1. GaAlNSb [Cc], (010) surface, 11.2 Å film: hybrid DFT (HSE06) computed E_g^dir 1.261 eV
2. HfInAgS3(110) [Cmcm], 7.0 Å film: DFT (PBEsol) computed E_g^dir 0.783 eV
3. ordered Cd0.5Zn0.5S(010) [Cm], 3.9 Å film: DFT (PBEsol) computed E_g^dir 2.360 eV
4. Cu2CaSrP2(11-20) [P-3m1], 8.0 Å film: r2SCAN+rVV10 computed E_g^dir 0.905 eV
5. HBiSe2O6 [Cmc21], 2D sheet, 1 layer: HSE12 computed E_g^dir 5.540 eV
6. tin(II) sulfide(001) [P212121], 13.9 Å film: HISS computed E_g^dir 1.851 eV; vs experiment: bulk SnS (alpha-SnS, orthorhombic Pnma): smallest direct gap = 1.3 eV (single crystal, 300 K, spectroscopic ellipsometry)
7. ytterbium(II) bromide(001) [Pnnm], 10.6 Å film: hybrid DFT (HSE06) (remark: 4f levels left out) computed E_g^dir 5.367 eV
8. PtHfS4 [C2/m], 2D sheet, 1 layer: HSE06+D3(BJ) computed E_g^dir 2.257 eV
9. alpha-cristobalite silicon dioxide(001), 8.8 Å film: N12-SX computed E_g^dir 5.621 eV; vs experiment: bulk SiO2 (P42/mnm): optical gap = 8.75 eV (single crystal, 290 K, optical absorption threshold)
10. GaInAgLa(110) [F-43m], 5.0 Å film: hybrid DFT (HSE06) (remark: doubtful: the gap is so narrow that the bands may be crossed or inverted) computed E_g^dir 0.107 eV
11. Zn2BeMgO4(100) [I-42m], 4.4 Å film: BEEF-vdW computed E_g^dir 0.397 eV
12. BiCuSr(11-20) [R3m], 4.6 Å film: r2SCAN+SOC computed E_g^dir 0.255 eV